Within GGA-PBE, ZrTa3Si4 (Pm) is found to have an average volume per atom of 16.0 Å^3/atom.

Fe3Mn2 (C2/m, #12) was studied in r²SCAN, where its calculated bandgap equals 0.00 eV.

Within r2SCAN+rVV10, an isolated sheet of In6S5Te (uniaxial ε = +1.5% along the shortest lattice translation) is found to have a calculated smallest direct gap of 2.349 eV.

Within PET-OMat-S (machine-learned potential), trigonal Cr2K3NaO8 is found to have an average volume per atom of 16.7 Å^3/atom. Experiment gives Cr2K3NaO8 (P-3m1) a volume of 15.96 Å³/atom (diffraction).

Cd2SSe (P-4m2, #115) was studied in GGA-PBEsol, where its calculated smallest direct gap equals 0.676 eV.

Within MACE-MPA-0+D3(BJ) (machine-learned potential), 3R-MoS2 (R3m) (+2.25% biaxial strain in the (0001) plane, other dimensions held) is found to have a lowest optical phonon frequency at Γ (imaginary shown as negative) of 275.1 cm-1.

Within HSE06@PBE, an isolated sheet of BrLi (biaxial in-plane strain ε = +3.2%) is found to have an ionization energy of 8.02 eV.

ZrTaCSi (R3m) was studied in GGA-PBEsol, where its average volume per atom equals 14.7 Å^3/atom.

In2Al4PAs5 (P3m1) was studied in WC, where its electronic density of states near the Fermi level (within about 0.4 eV) equals 0.303 states/eV per atom.

Within PBE+rVV10L, Ba2GaTaO6 (P4/mmm) is found to have an average volume per atom of 13.6 Å^3/atom.

Within GGA-PBEsol, GeN2Zn (R3m, #160) (uniaxial [0001] strain of -1%) is found to have a cell length a of 3.190 angstrom, a lattice constant c of 15.60 angstrom, a crystallographic density D_x of 6.016 g/cc, an average nearest-neighbor distance ⟨d_NN⟩ of 1.870 angstrom, a largest N–ligand distance in the first coordination shell of 2.063 angstrom and an average transverse strain of 0.219 %.

Fe2S5Se5Ta4 (Cm, #8) (ferromagnetic) was studied in PBE+D3(BJ), where its E_form equals -0.84 eV/atom.